C3H10N10O (P-1): theory against experiment

Volume: calculated: r2SCAN+rVV10 8.47 Å³/atom | expt.: 9.24 Å³/atom (diffraction)